Computed values

With SOGGA, we obtain for a neutral hydrogen interstitial defect (Hᵢ) in tetragonal MgZr₂Ti (space group P4/mmm, tetragonal) (36-atom supercell, elemental reference states) (remark: doubtful: it includes the strain energy of another functional's geometry) an E_form of -0.9 eV.
With v2-sregTM, we obtain for a lanthanum-for-barium substitution (LaBa) in hexagonal BaPd₅ (space group P6/mmm, hexagonal) (1/6 substitution) a density of states within about 0.4 eV of the Fermi energy of 0.854 states/eV per atom.
With DFT-HSE06, we obtain for the neutral germanium vacancy (VGe) in tetragonal Sr₄GeS₅ (space group I4, tetragonal) (40-atom supercell, elemental reference states) an E_form of 1.5 eV.
With DFT-HSE06, we obtain for a (101̄0)-oriented surface of hexagonal La₂RhAs₂ (space group P6₃/mmc, hexagonal) (11.0 Å thick layer) a computed E_gap of 0.0 eV.
Calculations on the neutral arsenic self-interstitial (Asᵢ) in monoclinic In₂AlAs₃ (space group P2₁, monoclinic) (48-atom supercell, elemental reference states) with DFT (LDA) (remark: doubtful: it includes the strain energy of another functional's geometry) yield an E_form of 2.5 eV.
Calculations on Lu2ZrTiO7 (space group Imma) with DFT-r2SCAN yield an average distance from Zr to its 6 nearest neighbors of 2.077 Å.
With DFT-HSE06, we obtain for a neutral S vacancy (next to 1 Ti and 2 Zr) in a sheet of Zr3TiS8 (36-atom cell) (remark: doubtful) an electron affinity χ of 5.0 eV.
Calculations on a lithium-for-tin substitution (LiSn) (next to 3 S and 3 Te) in trigonal Pb₄Sn₂S₃Te₃ (space group P3m1, trigonal) (1/6 substitution) with DFT-PBEsol (remark: doubtful) yield a M_tot per cell of 0.481 μB and a largest atomic spin magnetic moment of 0.043 μB.
Calculations on an indium-for-germanium substitution (InGe) in BGO (bismuth germanate) (1/6 substitution) with r²SCAN+D3(BJ)-ATM yield a computed largest Eg near the Fermi energy of 3.749 eV and a computed E_LUMO − E_HOMO of 0.000 eV. In the lab, undoped Bi4Ge3O12 (eulytite, I-43d) shows a band gap of 4.1 eV (298 K, approximate).
With DFT-HSE06, we obtain for a sulfur-for-oxygen substitution (SO) (site 2 of 3) in orthorhombic TeO₂ (tellurium dioxide) (space group Ima2, orthorhombic) (1/32 substitution) a computed largest Eg near the Fermi energy of 3.341 eV and a computed E_LUMO − E_HOMO of 3.341 eV. Experimentally, undoped TeO2 (α, P41212) has an optical gap of 3.75 eV.
With DFT-HSE06, we obtain for the (110) surface of La2IrPd (space group Fm-3m) (7.6 Å film) a computed E_gap of 0.0 eV.
Calculations on a (101̄0)-oriented surface of hexagonal Mg₃La₃IrPd₂ (space group P6̄2m, hexagonal) (6.5 Å thick layer) with DFT-r2SCAN yield a density of states within about 0.2 eV of the Fermi energy of 0.689 states/eV per atom.
With DFT-PBEsol, we obtain for triclinic Ni₂PdSn₄ (space group P1, triclinic) a computed E_gap of 0.0 eV.
Calculations on the neutral selenium vacancy (VSe) (site 2 of 7) in trigonal HfSn₃SSe₇ (space group P3m1, trigonal) (36-atom simulation cell) with HLE17 (remark: doubtful: the moment doesn't fit the electron count, so bands are partly filled on this k-mesh) yield a M_tot per cell of 1.626 μB and a largest atomic spin magnetic moment of 0.464 μB.
With PET-OMat-S (machine-learned potential), we obtain for Cd3ZnSe4 (space group I-42m) an elastic constant C44 of 25.12 GPa, a VRH Poisson's ratio of 0.328, a polycrystalline longitudinal elastic wave velocity vl of 3.645 km s⁻¹, a transverse acoustic velocity vT in polycrystalline form of 1.846 km s⁻¹ and a θD^el of 202.4 K.
With DFT-r2SCAN, we obtain for hexagonal Zr₃Ti₃CoS₂ (space group P6̄2m, hexagonal) a cell volume per atom of 16 A^3/atom.
Calculations on a tungsten-for-iron substitution (WFe) (site 5 of 7) in orthorhombic Fe₁₁Co₂Pt₂Ni (space group Pmm2, orthorhombic) (1/22 substitution) with mBEEF (remark: doubtful: it includes the strain energy of another functional's geometry) yield a substitution energy of 1.2 eV.
Calculations on monoclinic Cu₄Ni₂SiGeO₁₀ (space group Cm, monoclinic) with DFT (LDA) (remark: doubtful: it includes the strain energy of another functional's geometry) yield a formation energy referenced to the C2/m phases of Cu₂NiSiO₅ and Cu₂NiGeO₅ of 1.505 meV atom⁻¹.
Calculations on a (112̄0)-oriented surface of trigonal Mg₂Pd₃Sb (space group P3̄m1, trigonal) (6.8 Å thick layer) with DFT-PBEsol yield a density of states within about 0.2 eV of the Fermi energy of 0.537 states/eV per atom.
With DFT-r2SCAN, we obtain for a (001)-oriented surface of monoclinic HfZr₂Cr₂N₅ (space group C2/m, monoclinic) (9.8 Å thick layer) (remark: doubtful) a vacuum work function of 2.3 eV.
With DFT-r2SCAN, we obtain for an antimony-for-arsenic substitution (SbAs) (site 3 of 3) in orthorhombic Al₇P₂As₅ (space group Imm2, orthorhombic) (1/10 substitution) a substitution energy of 1.0 eV.
With DFT-HSE06, we obtain for Ni substituting for Mg in MgAl2O4 spinel (space group Fd-3m) (1 in 8) a computed E_LUMO − E_HOMO of 4.544 eV, a M_tot per cell of 2 μB and a largest atomic spin magnetic moment of 1.765 μB.
Calculations on a neutral Se-on-Te antisite (site 4 of 4) in In8Te4Se3S (space group P3m1) (48-atom cell, from the pure elements) with r²SCAN+D3(BJ) (remark: doubtful: it includes the strain energy of another functional's geometry) yield an E_form of -0.4 eV.
With DFT-PBEsol, we obtain for tetragonal Hf₂AuSi₂ (space group P4/mbm, tetragonal) a formation energy of -0.7 eV per atom.
Calculations on a (001)-oriented surface of monoclinic Ba₃Si₂As₄ (space group C2/c, monoclinic) (12.9 Å thick layer) with DFT-PBEsol yield a computed E_gap of 0.7 eV.
With HISS, we obtain for orthorhombic La₂HfO₅ (space group Cmcm, orthorhombic) a computed largest Eg near the Fermi energy of 5.777 eV and a computed E_LUMO − E_HOMO of 5.777 eV.
Calculations on a chlorine-for-nitrogen substitution (ClN) in pyrite-type SiN₂ (1/16 substitution) with AM05 yield a computed largest Eg near the Fermi energy of 2.637 eV and a computed E_LUMO − E_HOMO of 2.637 eV.
With DFT-r2SCAN, we obtain for a gold-for-palladium substitution (AuPd) (site 2 of 4) in tetragonal Fe₂Pd₉Bi (space group P4/mmm, tetragonal) (1/18 substitution) a density of states within about 0.4 eV of the Fermi energy of 0.664 states/eV per atom, a spin polarisation near the Fermi level of -47.16 %, a M_tot per cell of 18.15 μB and a largest atomic spin magnetic moment of 3.556 μB.
With sX-LDA, we obtain for a (100)-oriented film of ordered Cs₀.₆Rb₀.₄I (thickness ≈ 8 Å, indexed as {211} in the underlying cubic cell, Na substituted for the outermost Cs) an electron affinity χ of 2.3 eV.
With PBEsol+SOC, we obtain for a silicon-for-oxygen substitution (SiO) in tetragonal CdIn₂O₄ (cadmium indate) (space group I4₁/amd, tetragonal) (1/16 substitution) (remark: doubtful: the moment doesn't fit the electron count, so bands are partly filled on this k-mesh) a M_tot per cell of 0.554 μB, a largest atomic spin magnetic moment of 0.109 μB and a max. abs. orbital moment on a single atom of 0.003 μB.
Calculations on Zn substituting for Mg (site 1 of 2) in Mg3Pt12Au (space group P4/mmm) (1 in 6) with r²SCAN+D3(BJ)+SOC (remark: doubtful: it includes the strain energy of another functional's geometry) yield a substitution energy of 1.1 eV.
With DFT-r2SCAN, we obtain for a (100)-oriented surface of orthorhombic HfIrGe (space group Pnma, orthorhombic) (9.7 Å thick layer) a computed E_gap of 0.0 eV. Measurements on bulk HfIrGe (Pnma) find a band gap of 0 eV (a metal, no gap).